With DFT-PBEsol, we obtain for a (11-20)-oriented surface of hexagonal MgZnO2 [P-6m2] (5.2 Å film) an electron affinity of 3.56 eV. With DFT-PBE, we obtain for a neutral scandium vacancy defect (site 1 of 2) in rhombohedral Sc3AlN4 [R-3m] (32-atom cell, from the pure elements) (remark: doubtful: it includes the strain energy of another functional's geometry) a formation energy E_f of 9.38 eV. Calculations on tetragonal WO3 [P4/nmm] with DFT-PBEsol yield an elastic constant C44 of 59.94 GPa, a Poisson's ratio from the Hill-averaged bulk and shear moduli of 0.270, a polycrystalline P-wave velocity of 6.830 km/s, a transverse wave speed cT in a polycrystalline solid of 3.834 km/s and an elastic-constant Debye temperature TD of 527.9 K. Measurements on WO3 (phase not stated) find a Debye temperature of 380 K (1 to 55 K, calorimetric, heat capacity). Calculations on tetragonal SrPb2Ti3O9 [P4mm] with DFT-PBE yield a compression modulus of 60 GPa. Calculations on triclinic Mg4SiGe3N8 [P1] with PET-MAD-S 1.6 (machine-learned potential) yield a transverse wave speed cT in a polycrystalline solid of 4.862 km/s and an elastic-constant Debye temperature TD of 712.6 K. With PET-OMAD-S (machine-learned potential), we obtain for a (10-10)-oriented surface of wurtzite MgTe (4.0 Å film) an E_surf of 0.29 J m⁻². Calculations on trigonal In9AlGa2Se12 [P31m] with PBE+D3(BJ) yield an enthalpy of formation of -0.50 eV/atom. With HSE06@PBE, we obtain for a (001)-oriented surface of monoclinic InGaS3 [C2/m] (7.0 Å film) (remark: doubtful: a label or description may not fit the structure that was computed) a calculated direct gap Eg,dir of 2.565 eV. Measurements on bulk InGaS3 (P61) find a band gap of 2.73 eV (imaging spectroscopic ellipsometry). Calculations on a (11-20)-oriented surface of rhombohedral Hf4C3N [R-3m] (8.2 Å film) with DFT-PBE yield a workfunction of 3.53 eV. With PBE+D3(BJ), we obtain for monoclinic W2Mo2S7Se [Pm] an a-axis lattice constant of 5.482 Å, a lattice parameter b of 3.168 Å and a lattice parameter c of 12.20 Å. Calculations on tin-site antimony in monoclinic SnGeSi2O8 [Pm] (1 in 4) with PBE+D3(BJ) yield a calculated maximum bandgap in the neighbourhood of the Fermi energy of 1.576 eV and a calculated ε(lowest unoccupied) − ε(highest occupied) of 0.000 eV. Calculations on tetragonal AgCuSn [I4/mmm] with DFT-r2SCAN yield a volume of 18.4 Å3/atom.